DFT results

Si2Mo2CN [Cmmm]; DFT (PBEsol); mass density: 6.571 g/cm3; mean nearest-neighbour distance: 1.966 Å; a: 6.689 Å; b: 7.038 Å; cell length c: 2.943 Å; ⟨dNN⟩ (Si site, 3-fold coordination): 2.005 Å
rhombohedral LiKTa₂O₆ [R3, rhombohedral]; DFT (PBE); mass density: 6.493 g/cm3; mean nearest-neighbour distance: 2.025 Å; a: 5.629 Å; cell length c: 14.09 Å; ⟨dNN⟩ (K site, 3-fold coordination): 2.759 Å
rhombohedral Mg₂Cd₄HgSe₇ [R3m, rhombohedral]; PET-MAD-S 1.6 (machine-learned potential); arithmetic mean of the Voigt and Reuss shear moduli: 15.69 GPa; modulus of elasticity (Hill average): 42.45 GPa; C11: 73.53 GPa; C12: 37.74 GPa; C13: 33.18 GPa; C33: 78.44 GPa
Cu2TlInSe4 [I-4]; PET-OMAD-S (machine-learned potential); C44: 28.20 GPa; νH: 0.352; vL (polycrystal): 3.581 km s⁻¹; speed of sound (shear waves, polycrystal): 1.712 km s⁻¹; Debye temperature from elastic constants: 197.2 K
tetragonal SrCaSn₂O₆ [P4/mmm, tetragonal]; LDA+U; volume per atom: 12.8 Å^3/atom
tetragonal HfZr₃S₈ [P4̄2m, tetragonal], at 1.5 GPa; GFN1-xTB (tight binding); calculated energy band gap: 0.61 eV
orthorhombic ScYAl₂O₆ [Imm2, orthorhombic]; DFT (PBEsol); volume per atom: 9.8 Å^3/atom
YGaAl2N4 [P-42m]; DFT (PBE) (remark: without LO-TO splitting); highest Γ-point phonon frequency: 687 cm⁻¹
rhombohedral Bi₂Sb₂Se₃STe₂ [R3m, rhombohedral]; PBEsol+D3(BJ); hole effective mass (harmonic mean over directions): 0.134 m₀
tetragonal K₅Sr₂Bi₃ [I4/mmm, tetragonal]; r2SCAN+rVV10; hole effective mass (harmonic mean over directions): 0.424 m₀
hexagonal Ti₄GaC₂Bi [P6̄m2, hexagonal]; PET-OMat-S (machine-learned potential); formation enthalpy: -0.64 eV atom⁻¹
monoclinic FeC₂N₂O₂ [C2/m, monoclinic]; rev-vdW-DF2; mass density: 2.735 g/cm3; mean nearest-neighbour distance: 1.308 Å; a: 10.04 Å; b: 3.239 Å; cell length c: 5.645 Å; conventional-cell β: 112.3 deg
orthorhombic InAlAsSb [Pmm2, orthorhombic]; PET-MAD-S 1.6 (machine-learned potential); frequency of the lowest Γ-point optical mode (negative values denote imaginary frequencies): 59.32 cm⁻¹
orthorhombic Bi₂MnAlO₆ [Amm2, orthorhombic]; CHGNet 0.3.0 (machine-learned potential); frequency of the lowest Γ-point optical mode (negative values denote imaginary frequencies): -45.92 cm⁻¹
monoclinic Sc₂SiGeO₇ [Cm, monoclinic]; MACE-MPA-0+D3(BJ) (machine-learned potential); formation enthalpy: -3.08 eV atom⁻¹
rhombohedral Ge₅SiN₈ [R3̄m, rhombohedral], -3.6% uniaxial strain along [1-100], other dimensions held; DFT (r2SCAN) (remark: doubtful); hole effective mass (harmonic mean over directions): 0.983 m₀
15R-SiC [R3m], +1% biaxial strain in the (0001) plane; mBJ; calculated lowest direct band-gap energy E_dir: 4.223 eV; vs measured: unstrained SiC (cubic, F-43m): smallest direct gap = 6.0 eV (300 K)
rutile-type MnF₂; hybrid DFT (HSE06); calculated energy band gap: 4.86 eV; vs measured: band gap = 9.0 eV (rutile)
CdHgAsF [R3m]; PET-MAD-S 1.6 (machine-learned potential); frequency of the lowest Γ-point optical mode (negative values denote imaginary frequencies): 14.39 cm⁻¹
monoclinic Al₂PAs [Cm, monoclinic]; GFN1-xTB (tight binding); compression modulus: 69 GPa
BiSbSe₂Te, atomically thin sheet; DFT (PBE); calculated lowest direct band-gap energy E_dir: 1.180 eV
GdCo3B2 [P6/mmm], -3% uniaxial strain along [0001]; SevenNet-l3i5 (machine-learned potential); volume per atom: 11.0 Å^3/atom; vs measured: unstrained GdCo3B2 (P6/mmm): volume = 11.15 Å³/atom (diffraction)
monoclinic Sc₅AlN₆ [Cm, monoclinic]; DFT (PBEsol); volume per atom: 12.7 Å^3/atom
rhombohedral CSi₇ [R3, rhombohedral], -1.5% uniaxial strain along [11-20], other dimensions held; GFN1-xTB (tight binding); calculated energy band gap: 0.00 eV